Simulation summary

We ran rev-vdW-DF2 on InAlO₃ [R3m] (-1.5% biaxial strain in the (0001) plane) and found that its calculated band gap Eg is 2.30 eV.
We ran HSE06@PBE on sodium perrhenate [I4₁/a] and found that its calculated band gap Eg is 5.18 eV.
When TiSi₃C₄ [P4̄m2] (+2% biaxial strain in the (001) plane, other dimensions held) is calculated with HSEsol, the calculated band gap Eg is 1.88 eV.
When CaZn₂P₂ [P3̄m1] (at 5 GPa) is calculated with DFT (LDA), the calculated band gap Eg is 0.62 eV.
When Zn₂C [Fm3̄m] is calculated with r2SCAN+rVV10 (remark: doubtful: the gap is so narrow that the bands may be crossed or inverted), the calculated band gap Eg is 0.12 eV.
We ran GW (G0W0@PBE) on B3 beryllium selenide (-1.2% uniaxial strain along [110]) and found that its calculated band gap Eg is 3.61 eV. When unstrained BeSe (F-43m) is measured, the band gap is 4.2 eV.
When Ca₂PI [R3̄m] (-1.6% biaxial strain in the (11-20) plane) is calculated with DFT (PBEsol), the calculated band gap Eg is 1.36 eV.
We ran DFT (PBE) on Sc₂GaN₃ [P3̄m1] and found that its calculated band gap Eg is 0.84 eV.
When LiInO2 [I41/amd] is calculated with PBE+D3, the calculated band gap Eg is 1.89 eV. In the lab, LiInO2 (I41/amd) shows a band gap of 4.0 eV (tetragonal, powder, UV-vis diffuse reflectance).
When hexagonal titanium diboride is calculated with RPBE, the calculated band gap Eg is 0.00 eV. As measured, TiB2 (P6/mmm) has a band gap of 0 eV (a metal, no gap).
When zinc blende gallium antimonide [F4̄3m] (-2.4% biaxial strain in the (001) plane) is calculated with DFT (PBEsol) (remark: doubtful: the gap is so narrow that the bands may be crossed or inverted), the calculated band gap Eg is 0.09 eV. As measured, unstrained GaSb (zinc-blende, F-43m) has a band gap of 0.68 eV (direct).
We ran GW (G0W0@PBEsol) on rock salt magnesium sulfide (+3% uniaxial strain along [110], other dimensions held) and found that its calculated band gap Eg is 3.86 eV.
When Ga₂BAs₂Sb [I4̄m2] is calculated with rSCAN, the calculated band gap Eg is 0.20 eV.
We ran DFT (PBE) on AlCu [R3̄m] and found that its calculated band gap Eg is 0.00 eV. As measured, AlCu (body-centered orthorhombic) has a band gap of 0 eV (metallic, no gap).
We ran DFT (r2SCAN) on gray antimony (Sb) (+1% uniaxial strain along [1-100]) and found that its calculated band gap Eg is 0.00 eV. As measured, unstrained Sb (amorphous) has a band gap of 0.1 eV.
When ordered Sc₀.₅Al₀.₅N [R3m] is calculated with DFT (PBE), the calculated band gap Eg is 3.00 eV.
We ran HSE06@PBE on MgZnO2 [P3m1] (+2% biaxial strain in the (0001) plane, other dimensions held) and found that its calculated band gap Eg is 3.46 eV. Measurements on Mg0.5Zn0.5O (alloy) find a band gap of 4.5 eV (film, metastable solid solution).
When LiBSiO₄ [I4̄] (at 10 GPa) is calculated with HSEsol, the calculated band gap Eg is 8.96 eV.
We ran DFT (PBEsol) on TiMo₂ [I4/mmm] (on the lattice of WMo2) and found that its calculated band gap Eg is 0.00 eV.
We ran DFT (r2SCAN) on WC-type zirconium monotelluride (+2.4% uniaxial strain along [0001], other dimensions held) and found that its calculated band gap Eg is 0.00 eV.
We ran DFT (PBEsol) on cubic potassium antimonide and found that its calculated band gap Eg is 0.89 eV. As measured, it has a band gap of 1.4 eV (cubic, p-type photocathode).
When rock salt calcium sulfide (at 2 GPa) is calculated with GW (G0W0@PBE), the calculated band gap Eg is 3.93 eV. In the lab, CaS (NaCl structure, Fm-3m) at ambient pressure shows a band gap of 4.43 eV (2 K, indirect, X-Gamma).
We ran GW (G0W0@PBEsol) on ordered Sc₀.₅In₀.₅N [P4̄m2] and found that its calculated band gap Eg is 2.13 eV.
We ran DFT (r2SCAN) on PdRuGe [F4̄3m] and found that its calculated band gap Eg is 0.00 eV.
We ran hybrid DFT (HSE06) on zinc blende ZnSe and found that its calculated band gap Eg is 2.52 eV. Experimentally, it has a band gap of 2.82 eV.
When RbO₃Cl [R3m] is calculated with hybrid DFT (HSE06), the calculated band gap Eg is 6.85 eV.
We ran vdW-DF-cx on HfMoC2 [P-4m2] and found that its calculated band gap Eg is 0.00 eV.
When In2AlP3 [I-4m2] is calculated with DFT (LDA), the calculated band gap Eg is 1.15 eV.
We ran DFT (LDA) on cristobalite-type BAsO4 [I-4] (at 5 GPa) and found that its calculated band gap Eg is 4.55 eV.
When wurtzite beryllium telluride is calculated with GW (G0W0@PBEsol), the calculated band gap Eg is 3.00 eV. When BeTe (F-43m) is measured, the band gap is 2.8 eV.
We ran GW (G0W0@PBE) on NaCl-type strontium sulfide (+2.4% uniaxial strain along [111]) and found that its calculated band gap Eg is 3.87 eV. When unstrained SrS (face-centred cubic, Fm-3m) is measured, the band gap is 4.3 eV.
We ran rSCAN on RuCuAl₄ [I422] and found that its calculated band gap Eg is 0.00 eV.